Computed values

ordered ZrAuAl0.25Ga0.75 (space group P-43m, cubic), +3% axial strain along [001] at fixed cross-section
functional: r2SCANh
calculated direct gap Eg,dir: 1.097 eV
median energy of optical transitions: 3.067 eV

Rb2SeCl4Br2 (space group I4/mmm, tetragonal)
functional: HSE06 hybrid DFT
density: 3.245 g/cm^3
avg. NN distance rNN: 2.719 Å
unit-cell edge length a: 7.386 Å
lattice parameter c: 10.35 Å
Se-site bond length averaged over the 6 nearest neighbours: 2.452 Å

AgRu (space group P4/mmm, tetragonal)
functional: PBEsol+DMFT
largest local d moment surviving at long times in the paramagnet: 0.441 μB
highest instantaneous on-site magnetic moment of the d electrons: 1.641 μB
quasiparticle mass enhancement factor m*/mb: 1.439

LiBi (space group R-3m)
functional: DFT-LDA
remark: doubtful
ΔE relative to P4/mmm: 43.04 meV/atom

AgHfNbC (space group P2/m)
functional: MACE-MPA-0 (machine-learned potential)
formation energy per atom: -0.41 eV/atom

Sc3HfCo4 (space group Pmmm, orthorhombic), (100)-layered antiferromagnetic order
functional: r2SCAN meta-GGA
remark: doubtful: it includes the strain energy of another functional's geometry
energy relative to the ferromagnetically initialized state: 48.69 meV per Co atom

NiPd2Fe (space group P4/mmm, tetragonal), +2% biaxial (001) strain at constant perpendicular cell length
functional: DFT (PBEsol)
DOS within ~0.2 eV of EF: 0.853 states/eV per atom
⟨vF⟩: 2.758 10⁵ m/s
spin polarization near EF: -65.24 %
max. atomic spin moment ms: 3.187 μB
MAE (positive for easy axis): -0.043 meV/atom
uniaxial magnetocrystalline anisotropy constant Ku (positive for easy axis): -0.512 MJ/m³

Mn4AuC2As (space group P-6m2, hexagonal)
functional: BEEF-vdW
net spin moment: 1.07 μB per atom

AlNi (space group C2/m, monoclinic), (001) biaxial strain, ε = +3%
functional: r2SCAN meta-GGA
volume: 13.1 Å^3/atom
observed: unstrained AlNi (Pm-3m): volume 11.96 Å³/atom (diffraction)

rock-salt CaO (space group Fm-3m)
functional: r2SCAN meta-GGA
Poisson's ratio from the Hill-averaged bulk and shear moduli: 0.216
polycrystalline P-wave velocity: 8.227 km s⁻¹
vt (polycrystal): 4.952 km s⁻¹
θD^el: 678.1 K
observed: Poisson's ratio 0.218 (rock salt, 298 K, Hill average of single-crystal constants, pulse ultrasonics), longitudinal speed of sound 8.118 km/s (rock salt, 298 K, Hill average of single-crystal constants, ultrasonic pulse), transverse speed of sound 4.928 km/s (rock salt, single crystal, 298 K, Hill average from single-crystal constants, ultrasonic pulse), Debye temperature 674.4 K (rock salt, 298 K, from elastic constants, Hill average, pulse ultrasonics)

PAt3 (space group R-3, rhombohedral), +1.5% biaxial (0001) strain at constant perpendicular cell length
functional: HSE06+D3(BJ)
remark: doubtful
electron band mass: 0.36 m₀

Fe3Mn2Pt4Ag3 (space group P2/m, monoclinic)
functional: DFT (PBEsol)
Ag-site bond length averaged over the 12 nearest neighbours: 2.730 Å

MgTi3Ru4 (space group R-3m), -1% biaxial strain in the (0001) plane
functional: DFT (PBEsol)
volume: 14.0 Å^3/atom

C6H22Cl4N2Sn (space group P-1)
functional: rVV10
volume: 10.4 Å^3/atom
observed: volume 10.92 Å³/atom (297 K, diffraction)

Y3PdCd2 (space group P-3m1, trigonal)
functional: rev-vdW-DF2
remark: doubtful: it includes the strain energy of another functional's geometry
formation energy per atom: -0.53 eV/atom

MgRhSi2 (space group P2_1/m, monoclinic)
functional: PBEsol+DMFT
largest local d moment surviving at long times in the paramagnet: 0.025 μB
highest instantaneous on-site magnetic moment of the d electrons: 1.099 μB
quasiparticle mass enhancement factor m*/mb: 1.026

MgO (magnesium monoxide) (space group R3m, rhombohedral)
functional: HSE06 hybrid DFT
calculated E_gap: 5.25 eV
observed: MgO (rock salt, Fm-3m): band gap 7.7 eV

In3Al4P4As3 (space group R3m)
functional: DFT (PBEsol)
electron band mass: 0.35 m₀

SnCl3Br (space group Pmn2_1, orthorhombic)
functional: HSE06+D3
calculated E_gap: 4.49 eV

BaAuSn (space group P-6m2, hexagonal)
functional: SG4
formation energy per atom: -0.70 eV/atom

Pd6Se (space group R-3m, rhombohedral)
functional: rev-vdW-DF2
remark: doubtful: it includes the strain energy of another functional's geometry
formation energy per atom: -0.03 eV/atom

ErTi2Ga4 (space group I4/mmm), +1% biaxial strain in the (001) plane
functional: DFT (PBEsol)
remark: doubtful
DOS within ~0.2 eV of EF: 1.643 states/eV per atom
spin polarization near EF: -50.02 %
energy difference ΔE with respect to the unstrained lattice: 3.570 meV/atom

SrO2 (strontium dioxide) (space group Pnma, orthorhombic), (010) biaxial strain, ε = +1%
functional: DFT (PBEsol)
energy difference ΔE with respect to the unstrained lattice: 1.228 meV/atom
average in-plane stress (tensile positive): 1.275 GPa

PbSrSTe (space group R3m, rhombohedral)
functional: PET-MAD-S 1.6+D3(BJ) (machine-learned potential)
volume: 30.9 Å^3/atom